When GaIn3Se4 [P3m1, #156] (+1% biaxial strain in the (0001) plane) is calculated with LDA (remark: doubtful: the gap is so narrow that the bands may be crossed or inverted), the computed smallest direct gap is 0.061 eV.

We ran r2SCAN on LaTiNO2 [Pmma] (on the lattice of LaZrNO2) and found that its computed smallest direct gap is 1.365 eV.

We ran GW (G0W0 from PBE) on zinc-blende SiGe and found that its computed smallest direct gap is 2.309 eV.

We ran LDA on SnSiO4 [Cmmm, #65] (on the lattice of SnGeO4) and found that its computed smallest direct gap is 1.495 eV.

We ran r2SCAN on alpha-Sr3P2O8 [R-3m] (+1% uniaxial strain along [11-20]) and found that its computed smallest direct gap is 6.561 eV.

We ran PBEsol on RbSO2F (rubidium fluorosulfite) [P21/m, #11] (+2% biaxial strain in the (001) plane, other dimensions held) and found that its computed smallest direct gap is 4.147 eV.

We ran GLLB-SC on Ge3SnO8 [Immm, #71] and found that its computed smallest direct gap is 3.079 eV.

In experiments on unstrained AlAs (phase not stated), the smallest direct gap is 3.13 eV (4 K). We ran rev-vdW-DF2 on wurtzite aluminum arsenide (+1.5% biaxial strain in the (0001) plane) and found that its computed smallest direct gap is 1.490 eV.

We ran PBE0 on GeSi5N8 [Pm] and found that its computed smallest direct gap is 6.554 eV.

Measurements on WS2 (P63/mmc) find a smallest direct gap of 1.97 eV (roughly, as the A exciton's energy, at an unstated temperature, by spectroscopic ellipsometry, on exfoliated multilayer flakes). We ran PBEsol on WS2 (tungsten disulphide) [P63/mmc, #194] (at 2 GPa) and found that its computed smallest direct gap is 1.869 eV.

We ran HSE06@PBE on MoW2O9 [Cmmm, #65] and found that its computed smallest direct gap is 2.611 eV.

When tetragonal PTO [P4mm, #99] (at 10 GPa) is calculated with PBE0, the computed smallest direct gap is 3.511 eV.